sulvanite Cu₃VS₄ by DFT (PBEsol) → a 5.317 Å; vs experimental value: a = 5.38 Å (H2_4, diffraction)
CsDyZnTe₃ (Cmcm) by revPBE+D3 → a 4.327 Å, unit-cell edge length b 16.706 Å, lattice constant c 11.494 Å; vs experimental value: a = 4.384, b = 16.709, c = 11.619 Å (153 K, diffraction, on the paper's own axes)
rutile CrO₂ by rev-vdW-DF2 → a 4.418 Å, lattice constant c 2.910 Å; vs experimental value: a = 4.41, c = 2.91 Å (tetragonal)
lacunar spinel GaV₄Se₈ (F4̄3m) by DFT (PBE) → a 10.236 Å; vs experimental value: a = 10.141 Å (cubic lacunar spinel, powder, 300 K, x-ray diffraction)
NaCl-type InTe by LAK → a 6.391 Å; vs experimental value: a = 6.154 Å
α-BiNbO₄ by HSEsol → a 5.637 Å, unit-cell edge length b 11.627 Å, lattice constant c 4.957 Å; vs experimental value: a = 5.683, b = 11.717, c = 4.985 Å (diffraction, on the paper's own axes)
In₄Se₃ (Pnnm) by RPBE → a 12.840 Å, unit-cell edge length b 16.789 Å, lattice constant c 4.189 Å; vs experimental value: a = 15.287, b = 12.306, c = 4.08 Å (powder X-ray diffraction, on the paper's own axes)
altaite (PbTe) by optB88-vdW → a 6.555 Å; vs experimental value: a = 6.454 Å (fcc, 298 K)
Ba₂V₂Te₂O₁₁ (P2₁/m) by r2SCANh → a 7.516 Å, unit-cell edge length b 7.666 Å, lattice constant c 9.617 Å, unit-cell angle β 93.87 °
BaAl4Se7 (Pc) by BEEF-vdW → a 7.765 Å, unit-cell edge length b 6.658 Å, lattice constant c 15.012 Å, unit-cell angle β 121.01 °
Cu2Sb-type Mn₂Sb by r2SCANh → a 4.274 Å, lattice constant c 6.512 Å; vs experimental value: a = 4.078, c = 6.557 Å (Cu2Sb type)
AlH₃ (R3̄c) by HSE06 hybrid DFT → a 4.407 Å, lattice constant c 11.729 Å; vs experimental value: a = 4.449, c = 11.804 Å (α)
Fe2Ge3 (P-4c2) by OFR2 → a 5.469 Å, lattice constant c 8.876 Å; vs experimental value: a = 5.599, c = 8.953 Å (single crystal, 298 K, single-crystal X-ray diffraction)
Cu3SbSe3 (Pnma) by RPBE → a 8.181 Å, unit-cell edge length b 10.722 Å, lattice constant c 7.132 Å; vs experimental value: a = 7.981, b = 10.604, c = 6.834 Å (powder, X-ray diffraction, on the paper's own axes)
rhombohedral BiI₃ by OFR2 → a 7.547 Å, lattice constant c 20.925 Å; vs experimental value: a = 7.512, c = 20.7 Å (polycrystal)
alpha-Mn₃O₄ by optB88-vdW → a 5.752 Å, lattice constant c 9.410 Å; vs experimental value: a = 5.762, c = 9.439 Å (tetragonal)
delta-TiH2 (Fm-3m) by DFT-LDA → a 4.341 Å; vs experimental value: a = 4.43 Å (δ hydride, face-centered cubic, stoichiometry close to TiH2)
wurtzite CdS by DFT (PBE) → a 4.198 Å; vs experimental value: a = 5.83 Å
TiBr₄ (Pa3̄) by rVV10 → a 11.053 Å; vs experimental value: a = 11.27 Å (D1_1 (SnI4 type), diffraction)
chalcopyrite CdSiAs₂ by r2SCAN-L → a 5.945 Å, lattice constant c 10.943 Å; vs experimental value: a = 5.884, c = 10.882 Å (chalcopyrite, 298 K)
monoclinic NaNiO₂ by r2SCAN+D3 → a 5.305 Å, unit-cell edge length b 2.815 Å, lattice constant c 5.516 Å, unit-cell angle β 110.76 °; vs experimental value: a = 5.319, b = 2.845, c = 5.583 Å (Rietveld refinement of powder X-ray and neutron diffraction, on the paper's own axes)
dolerophanite (Cu₂O(SO₄)) by vdW-DF-cx → a 9.330 Å, unit-cell edge length b 6.313 Å, lattice constant c 7.679 Å, unit-cell angle β 122.33 °; vs experimental value: a = 9.37, b = 6.319, c = 7.639 Å (on the paper's own axes)
perovskite KNiF3 (Pm-3m) by B3LYP → a 4.057 Å; vs experimental value: a = 4.01 Å
RbTi2(PO4)3 (R-3c) by rVV10 → a 8.407 Å, lattice constant c 23.879 Å; vs experimental value: a = 8.35, c = 23.43 Å (rhombohedral)
Ba2YGaTe5 (Cmc21) by DFT (PBEsol) → a 4.434 Å, unit-cell edge length b 19.992 Å, lattice constant c 13.871 Å; vs experimental value: a = 4.441, b = 20.035, c = 14.053 Å (153 K, diffraction, on the paper's own axes)
HgF₂ (Fm3̄m) by RPBE → a 5.741 Å; vs experimental value: a = 5.54 Å (fluorite type)
rock-salt SrSe (Fm-3m) by r2SCAN meta-GGA → a 6.274 Å; vs experimental value: a = 6.24 Å (NaCl type)
zircon-type LuPO₄ (I4₁/amd) by rev-vdW-DF2 → a 6.815 Å, lattice constant c 5.986 Å; vs experimental value: a = 6.792, c = 5.955 Å (zircon)
Ba₂Cu₃O₄Cl₂ (I4/mmm) by r2SCAN+D4 → a 5.492 Å, lattice constant c 13.949 Å; vs experimental value: a = 5.514, c = 13.824 Å (polycrystal, 298 K, XRD Rietveld refinement)
BaV2O6·H2O (P212121) by r2SCAN meta-GGA → a 7.412 Å, unit-cell edge length b 9.024 Å, lattice constant c 9.834 Å
B₆O (R3̄m) by RPBE → a 5.423 Å, lattice constant c 12.406 Å; vs experimental value: a = 5.37, c = 12.31 Å (rhombohedral, hexagonal axes)
Tl₂BiP₂S₇ (C2/c) by AM05 → a 23.374 Å, unit-cell edge length b 6.696 Å, lattice constant c 19.198 Å, unit-cell angle β 120.02 °